Lattice constant c: theory against experiment

HoAu2Si2 (I4/mmm)
- experiment: 10.12 Å (ThCr2Si2 type, X-ray powder diffraction)
- calculated, DFT-PBEsol: 10.1 Å

HgCrF6 (R-3)
- experiment: 14.265 Å
- calculated, DFT-r2SCAN: 14.26 Å

TaCo3 (R-3m)
- experiment: 18.87 Å (diffraction)
- calculated, DFT-r2SCAN: 18.59 Å
- calculated, DFT-PBEsol: 18.5 Å
- calculated, DFT-PBE: 18.74 Å

YbOs2Si2 (I4/mmm)
- experiment: 9.616 Å
- calculated, DFT-r2SCAN: 9.559 Å

CsNdS2 (R-3m)
- experiment: 23.926 Å
- calculated, DFT-PBEsol: 23.73 Å

Ba3CoSb2O9 (P63/mmc)
- experiment: 14.456 Å (hexagonal, stacked triangular lattice, single crystal, neutron diffraction)
- experiment: 14.445 Å (diffraction)
- experiment: 14.428 Å (6-layer polytype, 10 K, powder neutron diffraction)
- calculated, PBE+U: 14.68 Å

trirutile CoTa2O6
- experiment: 9.173 Å (powder X-ray diffraction at room temperature)
- experiment: 9.171 Å (trirutile)
- experiment: 9.16 Å (trirutile)
- calculated, DFT-PBEsol: 9.003 Å
- calculated, DFT-r2SCAN: 9.136 Å
- calculated, DFT-HSE06: 9.144 Å

YTlTe2 (R-3m)
- experiment: 24.32 Å (α-NaFeO2 type)
- calculated, DFT-PBEsol: 24.01 Å
- calculated, DFT-r2SCAN: 24.46 Å
- calculated, DFT-HSE06: 24.5 Å

Li2HfN2 (P-3m1)
- experiment: 5.457 Å (hexagonal)
- calculated, DFT-PBE: 5.464 Å
- calculated, DFT-r2SCAN: 5.421 Å

low cristobalite (SiO2)
- experiment: 6.94 Å (low-cristobalite)
- experiment: 6.93 Å (α-cristobalite, 298 K)
- experiment: 6.918 Å (tetragonal)
- calculated, DFT (LDA): 6.885 Å
- calculated, DFT-PBE: 7.075 Å
- calculated, DFT-PBEsol: 7.035 Å

tetragonal Lu2Ge2O7
- experiment: 12.175 Å (diffraction)
- experiment: 12.225 Å
- experiment: 12.219 Å (diffraction)
- experiment: 12.205 Å
- calculated, DFT-r2SCAN: 12.23 Å

AlPO4 (I-4)
- experiment: 6.6 Å (diffraction)
- calculated, DFT-r2SCAN: 7.386 Å